Computed values

Compound	Symmetry	Case	experiment	Method	Remark	Result
intermetallic CdIn8	No. 139	-	-	SevenNet-l3i5 (machine-learned potential)	-	heat of formation 0.01 eV per atom
C38H22	P21/c	-	-	HSE06+D3	-	minimum first-shell distance around C 1.081 Å; longest C–neighbour distance in the first coordination sphere 1.427 Å
AlB2N3	No. 12	under an applied pressure of 1.5 GPa	-	rev-vdW-DF2	-	cell volume per atom 9.9 Å³/atom
sodium lanthanum indium iodide NaLaIn2I6	No. 146	-3% uniaxial strain parallel to [0001]	-	Hartree-Fock	-	calculated minimum direct energy gap 8.824 eV
FeCo7	Fm-3m	+2% biaxial strain in the (001) plane	-	PBEsol	-	E_strained − E_unstrained 6.577 meV/atom; mean in-plane stress (negative in compression) 4.751 GPa
SnPt2S2Se4	No. 164	-	-	LDA	-	near-Fermi-level density of states (DOS, window half-width ≈ 0.2 eV) 0.117 states/eV per atom
strontium yttrium ruthenate	No. 123	-	-	PBEsol	doubtful	net magnetic moment μ 0.26 μB per atom
BaSrInSbO6	F-43m	-	-	mBEEF	-	heat of formation -2.40 eV per atom
C8H14O6S2	No. 2	-	volume 9.25 Å³/atom (120 K, diffraction)	r2SCAN+D3(BJ)-ATM	-	cell volume per atom 9.1 Å³/atom
hafnium germanide HfGe	No. 71	-	-	PBEsol	-	near-Fermi-level density of states (DOS, window half-width ≈ 0.2 eV) 0.839 states/eV per atom; ⟨vF⟩ 3.881 10⁵ m/s; modulus of rigidity (Hill average) 55.66 GPa; E_VRH 146.0 GPa; ν_VRH 0.311; speed of sound (longitudinal, polycrystalline) 4.270 km/s
cesium ytterbium fluoride CsYbF3	No. 221	-	-	r2SCAN	4f levels left out	median energy of optical transitions 14.67 eV
HfTiCSi	No. 6	(100) biaxial strain, ε = +1%	-	r2SCAN	-	cell volume per atom 14.3 Å³/atom
intermetallic MgTiHgGa	No. 47	-	-	PET-OMat-S (machine-learned potential)	-	modulus of rigidity (Hill average) 41.89 GPa; E_VRH 107.2 GPa; ν_VRH 0.279; speed of sound (longitudinal, polycrystalline) 4.178 km/s; S-wave velocity of the polycrystalline material 2.312 km/s; elastic Debye temperature θD 291.9 K
intermetallic HgMoIr2	No. 123	-	-	PBEsol	-	near-Fermi-level density of states (DOS, window half-width ≈ 0.2 eV) 0.543 states/eV per atom; ⟨vF⟩ 6.240 10⁵ m/s; modulus of rigidity (Hill average) 100.3 GPa; E_VRH 264.4 GPa; elastic modulus C11 465.4 GPa; elastic modulus C12 114.2 GPa
intermetallic Co5PdMn2	No. 160	-	-	r2SCAN	-	ρ 8.637 g/cc; average nearest-neighbour interatomic distance 2.511 Å; a 2.610 Å; length of lattice vector c 49.95 Å; ⟨d⟩ from the Mn site to its 12 NNs 2.645 Å
Ga6Al2Se5S3	No. 156	-	-	LDA	-	harmonic mean of the directional hole effective masses 0.346 mₑ
Zn2SnSe4	I-42m	-	-	PBEsol	-	cell volume per atom 24.9 Å³/atom
BeCu2SiS4	I-4	-	-	HSE06	-	ΔE relative to the I-42m configuration -38.97 meV/atom
VTe2	P63mc	+2.25% biaxial strain in the (0001) plane, other dimensions held	-	rev-vdW-DF2	-	average nearest-neighbour interatomic distance 2.713 Å; minimum first-shell distance around Te 2.712 Å; longest Te–neighbour distance in the first coordination sphere 2.716 Å
tantalum titanium silicide TaTiSi	No. 129	-	-	HSE06	without LO-TO splitting	highest optical phonon frequency at Γ 398 cm^-1
zirconium nickel germanide ZrNiGe	No. 62	+2% uniaxial strain parallel to [010]	-	PBEsol	-	near-Fermi-level density of states (DOS, window half-width ≈ 0.4 eV) 0.526 states/eV per atom; E_strained − E_unstrained 3.423 meV/atom; applied uniaxial stress (σ > 0 for tension) 3.468 GPa
AuInGeSe2S2	No. 5	-1.6% uniaxial strain parallel to [100]	-	PET-OMat-S (machine-learned potential)	-	cell volume per atom 25.4 Å³/atom
Ti4V2Ge5	Ibam	-	-	PBEsol	-	cell volume per atom 14.8 Å³/atom
zinc selenide	No. 136	(100) biaxial strain, ε = +0.75%	unstrained ZnSe (zincblende, F-43m): hole mass 0.6 m_e (300 K)	PBEsol	-	harmonic mean of the directional hole effective masses 0.353 mₑ; E_strained − E_unstrained 0.574 meV/atom; mean in-plane stress (negative in compression) 0.587 GPa